| Compound | Space group | Case | Theory | Remark | Theoretical band gap [eV] | experiment |
|---|---|---|---|---|---|---|
| CdSbCl | P21/m | - | HSE06+D3(BJ) | doubtful: it relaxed to a cell whose proportions differ from the given one's by over 8% | 0.80 | - |
| rhombohedral CsBrCl2 | R-3m | - | PBE0 | - | 4.56 | - |
| KLaTi2O6 | C2/m | +2% uniaxial strain along [010] | hybrid DFT (HSE06) | - | 5.17 | - |
| In2GaAlP4 | P-4m2 | - | mBJ | - | 2.22 | Al0.25Ga0.25In0.5P (alloy, F-43m): band gap 2.25 eV (disordered alloy, at direct-indirect crossover composition) |
| monoclinic Lu2TaBiO8 | C2 | - | HISS | - | 3.68 | - |
| MgGe2HgTe4 | P2/m | - | DFT (r2SCAN) | - | 0.00 | - |
| ZrTiSi | P-62m | - | hybrid DFT (HSE06) | - | 0.00 | - |
| zinc-blende Si0.5Ge0.5 | F-43m | - | HSEsol | - | 1.07 | Si0.5Ge0.5 (alloy, amorphous): optical gap 1.43 eV (film, hydrogenated a-Si,Ge:H, about 50 at.% Ge, magnetron sputtered, Tauc plot) |
| Sr2CaBN3 | P4/mmm | - | r²SCANh | - | 1.78 | - |
| hexagonal Li3Ru | P6_3/mmc | on the lattice of Mg3Ru | hybrid DFT (HSE06) | - | 0.00 | - |
| monoclinic Ta5Co | P2/m | - | DFT (LDA) | - | 0.00 | - |
| cubic IrPdCuAl | F-43m | -0.5% uniaxial strain along [110] | GAM | - | 0.00 | - |
| orthorhombic Ba2WO5 | Pnma | +2% uniaxial strain along [001] | hybrid DFT (HSE06) | - | 4.26 | unstrained Ba2WO5 (Pnma): band gap 3.9 eV (powder, UV-vis diffuse reflectance) |
| tetragonal ordered ZnS0.75Te0.25 | P-4m2 | - | B1WC | - | 1.98 | - |
| Cs2NaLiTe2 | P-4m2 | - | DD-PBE0+SOC | - | 3.30 | - |
| tetragonal Sc2PdZn | P4/mmm | - | HSEsol | - | 0.00 | - |
| rhombohedral Sn2SiSe6 | R-3 | on the lattice of Sn2GeSe6 | r²SCAN+rVV10 | - | 0.77 | - |
| monoclinic ordered In0.5Ga0.25Al0.25P0.75As0.25 | Cm | on the lattice of In2GaAlP3Sb | SCAN | - | 0.94 | - |
| rhombohedral ordered Sn0.9Si0.1 | R3m | +1% biaxial strain in the (0001) plane | r²SCAN+SOC | - | 0.00 | - |
| orthorhombic Cu2HgGeSe2Te2 | Fmm2 | - | DFT (r2SCAN) | - | 0.00 | - |
| WRu4Al3 | I4/mmm | -1.5% uniaxial strain along [100] | DFT (r2SCAN) | - | 0.00 | - |
| orthorhombic CdBe4S2Se3 | Imm2 | - | PBE0-1/3 | - | 4.43 | - |
| hexagonal AgAlO2 | P6_3/mmc | +1.5% biaxial strain in the (11-20) plane | AM05 | - | 1.34 | unstrained AgAlO2 (orthorhombic β, Pna21): band gap 2.95 eV |
| hexagonal CaCu3B | P-6m2 | - | hybrid DFT (HSE06) | - | 0.00 | - |
| rhombohedral ordered In0.6Ga0.2Al0.2P | R3m | - | SOGGA11-X | - | 3.37 | - |
| tetragonal LuTi2Ga4 | I4/mmm | +2.4% uniaxial strain along [001] | PBEsol+DMFT | - | 0.00 | - |
| monoclinic Na3CuAgAuC6 | Cm | - | hybrid DFT (HSE06) | - | 2.09 | - |
| C40 VSi2 | P6222 | -2.4% uniaxial strain along [11-20] | DFT (r2SCAN) | - | 0.00 | unstrained VSi2 (P6222): band gap 0 eV (a metal, no gap) |
| rhombohedral Cu4SnAs10 | R3m | - | HSE12s+SOC | - | 0.61 | - |
| hexagonal MgMoN2 | P6_3/mmc | - | hybrid DFT (HSE06) | - | 1.26 | - |
| tetragonal YTaSb | P4/nmm | - | optB88-vdW | - | 0.00 | - |
| tetragonal BaMg6Al2 | P4/mmm | - | DFT (LDA) | - | 0.00 | - |